Computed values

According to DFT-PBEsol, the (100) surface of tetragonal Ta₂Zr [I4/mmm] (5.0 Å thin film) has a calculated band gap of 0.00 eV.
At the HSE06+D3(BJ) level, a nanosheet of monoclinic ordered BiSbSe₁.₅Te₁.₅ [Pm] (1 layer thick) shows a calculated band gap of 0.80 eV.
According to DFT-r2SCAN, cubic magnesium ferrite (MgFe₂O₄) [Fd3̄m] (remark: not the ground state) has a calculated band gap of 0.48 eV.
At the DFT-PBEsol level, the (112̄0) surface of trigonal ordered Hg₀.₅Zn₀.₅S₀.₅Se₀.₅ [P3m1] (8.1 Å thin film) shows a calculated band gap of 1.33 eV.
At the HSE06@PBE level, tetragonal ordered Sn₀.₅Si₀.₅O₂ [P4̄2₁m] shows a calculated band gap of 3.93 eV.
As measured, Al0.5In0.5N (alloy, wurtzite, P63mc) has an optical gap of 2.56 eV (film, sputtered on sapphire, degenerate n-type 10^20-10^21 cm-3, Burstein-Moss shifted). According to PBE+D2, tetragonal ordered Al₀.₅In₀.₅N [P4̄m2] has a calculated band gap of 1.12 eV.
According to DFT-PBEsol, trigonal Zr₃Hf₃CN₅ [P31m] has a calculated band gap of 0.00 eV.
When Hf0.5Ti0.5O2 (orthorhombic, Pbcn) is measured, the optical gap is 3.42 eV (nanostructure, nanocrystalline sputtered film, allowed indirect transition, optical transmission). At the PBE+U level, the (010) surface of orthorhombic ordered Hf₀.₅Ti₀.₅O₂ [P2₁2₁2] (10.1 Å thin film) shows a calculated band gap of 3.17 eV.
At the revTPSS level, Al3InP2AsSb [Pm] shows a calculated band gap of 0.78 eV.
According to PBE0, monoclinic Nb₃GaAl₂N₈ [Pm] has a calculated band gap of 3.54 eV.
Experimentally, bulk Lu2Si2O7 (C2/m) has an optical gap of 7.15 eV (10 K, exciton peak in synchrotron VUV luminescence excitation). According to HSE06@PBE, the (110) surface of C-type lutetium pyrosilicate (5.3 Å thin film) has a calculated band gap of 5.34 eV.
According to DFT-PBE, the (110) surface of SrCO3 [Pnma] (5.6 Å film) has a calculated band gap of 3.53 eV.
According to LDA (VWN), the (110) surface of CsCl-type IrGa [Pm-3m] (10.8 Å film) has a calculated band gap of 0.00 eV.
At the HSE06@PBE level, the (111) surface of cubic SrF2 [Fm-3m] (10.1 Å film) shows a calculated band gap of 8.31 eV.
At the DFT-HSE06 level, a (010) film of PtAuSn8 (about 12 Å thick (on the ordered crystal's own axes), with Ge for the outermost Sn) shows a calculated band gap of 0.00 eV.
In experiments on MoO3 (Pnma), the band gap is 2.9 eV (direct). At the PBE0@PBE level, alpha-molybdenum trioxide shows a calculated band gap of 4.03 eV.